Simulation summary

With DFT (PBEsol), we obtain for a neutral tellurium self-interstitial (Te(i)) in GeBi3SbTe7 (P3m1, #156) (36-atom cell) a calculated largest energy gap near the Fermi level of 0.300 eV and a calculated gap between the highest occupied and lowest unoccupied levels of 0.300 eV.

Calculations on Ga2AlN3 (Cm) with B3LYP yield a calculated largest energy gap near the Fermi level of 4.354 eV and a calculated gap between the highest occupied and lowest unoccupied levels of 4.354 eV. Measurements on Ga2AlN3 (alloy, P63mc) find a band gap of 4.09 eV (film, photoluminescence peak).

With GFN1-xTB (tight binding), we obtain for neutral interstitial oxygen (O(i)) in W2MoS6 (Cm, #8) (27-atom cell) a calculated largest energy gap near the Fermi level of 1.151 eV and a calculated gap between the highest occupied and lowest unoccupied levels of 1.151 eV.

With r2SCAN meta-GGA, we obtain for Pb2ZrTiO6 (I4mm, #107) a calculated largest energy gap near the Fermi level of 2.742 eV and a calculated gap between the highest occupied and lowest unoccupied levels of 2.742 eV.

Calculations on mercury on the gallium site (HgGa) (site 1 of 3) in Ga3AlO6 (R3, #146) (1 in 12) with PBEsol+D3 yield a calculated largest energy gap near the Fermi level of 2.297 eV and a calculated gap between the highest occupied and lowest unoccupied levels of 0.000 eV. As measured, Al0.5Ga1.5O3 (alloy, monoclinic beta, C2/m) has a band gap of 5.15 eV (film, XPS energy loss onset).

Calculations on Ge2Si (Pm, #6) with DFT (PBE) yield a calculated largest energy gap near the Fermi level of 0.358 eV and a calculated gap between the highest occupied and lowest unoccupied levels of 0.358 eV.

Calculations on an isolated sheet of InTe with DFT-LDA yield a calculated largest energy gap near the Fermi level of 1.583 eV and a calculated gap between the highest occupied and lowest unoccupied levels of 1.583 eV.

Calculations on a neutral As vacancy (site 3 of 7) in InGaAl5As7 (P1) (28-atom cell) with DFT (PBEsol) yield a calculated largest energy gap near the Fermi level of 0.437 eV and a calculated gap between the highest occupied and lowest unoccupied levels of 0.000 eV.

With DFT (PBE), we obtain for a neutral scandium-on-strontium antisite (Sc(Sr)) in Sr2ScVO6 (I4/m, #87) (30-atom cell) a calculated largest energy gap near the Fermi level of 1.537 eV and a calculated gap between the highest occupied and lowest unoccupied levels of 0.000 eV.

Calculations on nitrogen on the oxygen site (NO) (site 3 of 4) in Mg3ZnO4 (Pmm2, #25) (1 in 16) with DFT-LDA yield a calculated largest energy gap near the Fermi level of 1.914 eV and a calculated gap between the highest occupied and lowest unoccupied levels of 0.000 eV.

With HSE06 hybrid DFT, we obtain for CsNiCl3 (P63/mmc, #194) (remark: doubtful) a calculated largest energy gap near the Fermi level of 4.115 eV. In the lab, it shows an optical gap of 3.51 eV (powder, diffuse reflectance).

With DFT (PBEsol), we obtain for boron on the silicon site (BSi) (site 1 of 2) in 4H-SiC (6.25% B) a calculated largest energy gap near the Fermi level of 1.975 eV and a calculated gap between the highest occupied and lowest unoccupied levels of 0.000 eV. Measurements on undoped SiC (4H, P63mc) find a band gap of 3.2 eV (indirect).

Calculations on a neutral oxygen vacancy (VO) in cassiterite (SnO2) (24-atom cell) with DFT (PBEsol) yield a calculated largest energy gap near the Fermi level of 1.075 eV and a calculated gap between the highest occupied and lowest unoccupied levels of 1.075 eV. Measurements on undoped SnO2 (rutile, P42/mnm) find a band gap of 3.5 eV.

With PBE+D3, we obtain for Ge substituting for Si (6-fold site) in gamma-Si3N4 (Fd-3m) (1 in 12) a calculated largest energy gap near the Fermi level of 2.660 eV and a calculated gap between the highest occupied and lowest unoccupied levels of 2.660 eV. In experiments on undoped Si3N4 (γ, spinel, Fd-3m), the band gap is 5.05 eV.

With r2SCAN meta-GGA, we obtain for antimony on the germanium site (SbGe) (site 1 of 2) in HfSnGe2O8 (I-4, #82) (1 in 8) a calculated largest energy gap near the Fermi level of 2.139 eV and a calculated gap between the highest occupied and lowest unoccupied levels of 0.000 eV.

Calculations on WMo3S8 (Pmm2) with vdW-DF-cx yield a calculated largest energy gap near the Fermi level of 0.876 eV and a calculated gap between the highest occupied and lowest unoccupied levels of 0.876 eV.

Calculations on Hg substituting for Ga (site 1 of 4) in Ga4Se3S (P3m1) (1 in 16) with PBE+D3(BJ) (remark: doubtful: the moment doesn't fit the electron count, so bands are partly filled on this k-mesh) yield a calculated largest energy gap near the Fermi level of 0.608 eV and a calculated gap between the highest occupied and lowest unoccupied levels of 0.000 eV.

With DFT-LDA, we obtain for neutral interstitial oxygen (O(i)) in Ga3Al5As8 (P3m1, #156) (48-atom cell) a calculated largest energy gap near the Fermi level of 0.709 eV and a calculated gap between the highest occupied and lowest unoccupied levels of 0.709 eV.

With PBE+D3, we obtain for N substituting for O (2-fold site) in Al2H3P3O9 (P63/m) (1 in 18) a calculated largest energy gap near the Fermi level of 4.188 eV and a calculated gap between the highest occupied and lowest unoccupied levels of 1.156 eV.

Calculations on WMoO6 (P4cc, #103) with DFT (PBEsol) yield a calculated largest energy gap near the Fermi level of 0.809 eV and a calculated gap between the highest occupied and lowest unoccupied levels of 0.809 eV.

With DFT (PBEsol), we obtain for fluorine on the oxygen site (FO) in a sheet of YOI (1 in 8) a calculated largest energy gap near the Fermi level of 3.445 eV and a calculated gap between the highest occupied and lowest unoccupied levels of 0.000 eV.

With DFT (PBEsol), we obtain for Si substituting for Sb (next to 2 Al and 2 Ga) in GaAl2Sb3 (Cm) (1 in 15) (remark: doubtful) a calculated largest energy gap near the Fermi level of 0.867 eV.

With optB86b-vdW, we obtain for a neutral Pb-on-Sn antisite in PbB2SnO6 (R-3) (40-atom cell) a calculated largest energy gap near the Fermi level of 2.059 eV and a calculated gap between the highest occupied and lowest unoccupied levels of 2.059 eV.

Calculations on bromine on the chlorine site (BrCl) in wurtzite LiCl (1 in 24) with HSE06 hybrid DFT yield a calculated largest energy gap near the Fermi level of 7.031 eV and a calculated gap between the highest occupied and lowest unoccupied levels of 7.031 eV. Experiment gives undoped LiCl (NaCl structure, Fm-3m) a band gap of 9.4 eV.

With PBE0, we obtain for a neutral aluminum-on-indium antisite (AlIn) in Sc2InAl2N5 (R3m, #160) (40-atom cell) a calculated largest energy gap near the Fermi level of 2.640 eV and a calculated gap between the highest occupied and lowest unoccupied levels of 2.640 eV.

Calculations on gold on the lead site (AuPb) (site 2 of 4) in Mg2Pb4S5Se (P3m1, #156) (1 in 12) with DFT (PBE) yield a calculated largest energy gap near the Fermi level of 0.773 eV and a calculated gap between the highest occupied and lowest unoccupied levels of 0.000 eV.

Calculations on a neutral sulfur vacancy (VS) (site 1 of 2) in InS (R3m, #160) (28-atom cell) with DFT-LDA yield a calculated largest energy gap near the Fermi level of 0.766 eV and a calculated gap between the highest occupied and lowest unoccupied levels of 0.766 eV. Experiment gives undoped InS (Pnnm) a band gap of 1.9 eV (single crystal, 300 K, optical measurements).

Calculations on Sb substituting for Te (site 2 of 2) in W3MoSe6Te2 (P3m1) (1 in 8) with PBE+D3(BJ) yield a calculated largest energy gap near the Fermi level of 0.606 eV and a calculated gap between the highest occupied and lowest unoccupied levels of 0.000 eV.

Calculations on Ge6Si (C2/m, #12) with HSEsol yield a calculated largest energy gap near the Fermi level of 0.643 eV and a calculated gap between the highest occupied and lowest unoccupied levels of 0.643 eV.

With HSE06@PBE, we obtain for a neutral tellurium vacancy (VTe) (site 2 of 3) in a sheet of Sb4SeTe5 (20-atom cell) (remark: doubtful) a calculated largest energy gap near the Fermi level of 0.434 eV.

Calculations on a neutral monovacancy (VC) (site 2 of 2) in graphite (C) (P63/mmc, #194) (36-atom cell) with SCAN yield a calculated largest energy gap near the Fermi level of 0.349 eV and a calculated gap between the highest occupied and lowest unoccupied levels of 0.000 eV. In the lab, undoped C (graphite, P63/mmc) shows a band gap of 0.0 eV (0 K).

Calculations on a neutral magnesium vacancy (VMg) (site 1 of 2) in Mg2BiSb3O12 (Cmm2, #35) (36-atom cell) with HSE06 hybrid DFT (remark: doubtful) yield a calculated largest energy gap near the Fermi level of 1.400 eV.